Computed values

LaZrSbO6 in P312, no. 149 by PBEsol → V/N 14 A^3/atom
SrMnGe in P4/nmm, no. 129 by SevenNet-0 (machine-learned potential) → V/N 28 A^3/atom; vs lab value: volume = 24.26 Å³/atom (diffraction)